## ordered Zn0.5Cd0.5O, thin (110)-oriented layer, t_film ≈ 9 Å, surface ∥ parent {100}_cubic, outermost Cd → Mn
DFT (PBE) results
calculated VBM–CBM gap: 0.0 eV

## Cs3F2H (space group No. 71)
PBE0 results
calculated widest gap in the density of states around EF: 5.117 eV
calculated HOMO-LUMO gap: 5.117 eV

## BiGeSbTe4 (space group No. 160)
DFT-LDA results
elastic stiffness c44: 37.56 GPa
ν_VRH: 0.234

## β-BiI, Te atom occupying an I lattice site (site 1 of 2), site fraction 1/12
vdW-DF-cx results
calculated widest gap in the density of states around EF: 0.403 eV
calculated HOMO-LUMO gap: 0.000 eV
experiment: undoped BiI (C2/m): band gap = 0.09 eV (ARPES)

## CdNa2Pb (space group No. 216), neutral Cd-site vacancy, 32 atoms/cell
DFT (r2SCAN) results
near-Fermi-level density of states (DOS, window half-width ≈ 0.4 eV): 0.210 states/eV per atom

## Ta2NbIr (space group Fm-3m), (110) surface, 9.0 Å film
DFT (PBEsol) results
near-Fermi-level density of states (DOS, window half-width ≈ 0.2 eV): 0.776 states/eV per atom

## Ir2NbO8W (space group No. 65), neutral O-site vacancy (next to 2 Ir and 1 Nb), 24 atoms/cell
DFT (PBEsol) results
near-Fermi-level density of states (DOS, window half-width ≈ 0.4 eV): 0.333 states/eV per atom

## Ag2Sc, thin (001)-oriented layer, ca. 14 Å thick, outermost silver exchanged for gold
DFT (PBE) results
near-Fermi-level density of states (DOS, window half-width ≈ 0.2 eV): 0.715 states/eV per atom

## ordered Mg0.5Zn0.5Se (space group No. 160), (11-20) surface plane, 6.2-Å-thick slab
HSE06@PBE results
calculated Eg (direct): 3.152 eV

## NiPd (space group No. 187), (11-20) surface plane, 8.1-Å-thick slab
RPBE results
magnetic moment: 0.6 μ_B/atom

## Bi, thin (11-20)-oriented layer, ca. 9 Å thick, outermost bismuth exchanged for tin
HSEsol results
calculated VBM–CBM gap: 0.0 eV

## ordered Si0.125Ge0.875 (space group No. 38), Al atom occupying a Ge lattice site (site 4 of 5), site fraction 1/28
DFT (r2SCAN) results
a: 4.005 angstrom
b-axis lattice constant: 9.766 angstrom
cell length c: 9.726 angstrom
average distance from the dopant site to its 4 nearest neighbors: 2.466 angstrom
change in cell volume per atom: 0.148 %

## tetragonal OSn, atomically thin sheet, thickness of 3 layers
PBE+D3(BJ) results
cleavage energy: 0.6 J/m^2

## PtCu3 (space group C2/m), (010) surface, 6.8 Å film
r2SCAN+rVV10 results
near-Fermi-level density of states (DOS, window half-width ≈ 0.2 eV): 0.367 states/eV per atom

## AgCu2Sn2 (space group C2/m), (100) surface, 11.6 Å film
DFT (PBEsol) results
WF: 4.5 eV

## PdSn4 (space group No. 68)
DFT (PBEsol) results
remark: doubtful
near-Fermi-level density of states (DOS, window half-width ≈ 0.4 eV): 0.434 states/eV per atom